Task: estimate the LAK result for orthorhombic InAl2BSb4 in Amm2.
Answer: N(E) within ~0.2 eV of EF 0.027 states/eV per atom

Task: estimate the r²SCAN result for triclinic ScBi2SbS6 in P1 (uniaxial [001] strain of +2.4%).
Answer: calculated energy band gap 1.99 eV

Q: What does GGA-PBEsol give for orthorhombic ordered PbS0.4Se0.6 in Immm?
A: The G_VRH is 30.90 GPa, the Young's modulus (Voigt–Reuss–Hill average) is 78.32 GPa, the Poisson's ratio (Voigt–Reuss–Hill average) is 0.267, the longitudinal wave velocity of the polycrystalline aggregate is 3.461 km/s, the polycrystalline shear wave velocity is 1.950 km/s and the Debye temperature from elastic constants is 214.4 K.

Q: What does PET-OMat-S (machine-learned potential) give for monoclinic ordered CdPbP0.5Sb1.5 in C2?
A: The Debye temperature from elastic constants is 151.5 K.

Q: What does LDA give for rhombohedral AuNO3 in R-3c?
A: The calculated energy band gap is 0.32 eV.

Q: What does evGW0@r²SCAN give for trigonal SrZrSeO6 in P312 (lattice parameters set to SrZrTeO6 values)?
A: The calculated energy band gap is 4.16 eV.

Q: What does GGA-PBEsol give for trigonal Mo4W5 in P-3m1 ([1-100], [0001] shear strain component = +1.5%)?
A: The lowest Γ-point phonon frequency excluding acoustic modes (imaginary reported as negative) is 116.4 cm^-1.

Q: What does BEEF-vdW give for Ti4PtCu in Cmmm?
A: The average volume per atom is 15.9 Å³/atom.

Q: What does HISS give for cubic Nb3Ru in Fm-3m (remark: without LO-TO splitting)?
A: The highest-frequency Γ mode without LO–TO splitting is 245 cm^-1.

Q: What does vdW-DF2 give for LaAu4In2 in I4/mmm?
A: The formation energy from the elements is -0.49 eV per atom.

Q: What does BLYP give for orthorhombic InAl2NAs2 in Imm2 ((100)-plane biaxial strain: -2.25%)?
A: The calculated smallest direct gap is 0.216 eV.

Task: estimate the rVV10 result for C15 NbCr2.
Answer: lowest Γ-point phonon frequency excluding acoustic modes (imaginary reported as negative) 189.9 cm^-1

Task: estimate the LDA result for tetragonal AgAlSiS4 in I-4.
Answer: calculated smallest direct gap 3.010 eV

In the lab, Sr2Ta2O7 (Cmcm) at ambient pressure shows a band gap of 4.5 eV.
Q: What does HSE give for orthorhombic strontium pyrotantalate in Cmcm (P = 10 GPa)?
A: The calculated energy band gap is 4.37 eV.

Q: What does r²SCAN give for monoclinic TeSe3O12 in P2 (remark: without LO-TO splitting)?
A: The highest-frequency Γ mode without LO–TO splitting is 780 cm^-1.

Task: estimate the M11 result for monoclinic ordered Mg0.25Cd0.75Se0.25Te0.75 in Cm.
Answer: calculated energy band gap 6.04 eV

Task: estimate the HSE result for monoclinic SnGeSi in C2/m ((100)-plane biaxial strain: -1.6%).
Answer: calculated energy band gap 0.41 eV

Q: What does N12 give for K2ThCu2S4 in C2/m?
A: The average volume per atom is 22.5 Å³/atom.

Q: What does GGA-PBEsol give for Cs4Ag2PAs in Amm2 (remark: doubtful)?
A: The electron band mass is 0.36 m₀.

Q: What does r²SCAN give for orthorhombic GaAl5P6 in C222?
A: The average volume per atom is 20.4 Å³/atom.

Experiment gives GaAlO3 (alloy, R-3c) a band gap of 6.45 eV (film, XPS energy-loss onset).
Q: What does DD-PBE0 give for GaAlO3 in R32?
A: The calculated energy band gap is 7.14 eV.

Q: What does LDA give for tetragonal Mg2Sc2Au4B in I4/mmm?
A: The N(E) within ~0.2 eV of EF is 0.575 states/eV per atom.

Q: What does GGA-PBEsol give for tetragonal ordered Ga0.8Al0.2N in I-4?
A: The hole effective mass (harmonic mean over directions) is 0.428 m₀, the G_VRH is 107.9 GPa, the Young's modulus (Voigt–Reuss–Hill average) is 272.4 GPa, the single-crystal elastic constant C11 is 307.5 GPa and the single-crystal elastic constant C12 is 115.6 GPa.

In experiments on LiAlO2 (phase not stated), the formation enthalpy is -1190 kJ/mol, or -3.083 eV/atom (298 K).
Task: estimate the r²SCAN+D3(BJ) result for β-lithium aluminate (remark: doubtful: it includes the strain energy of another functional's geometry).
Answer: formation energy from the elements -3.05 eV per atom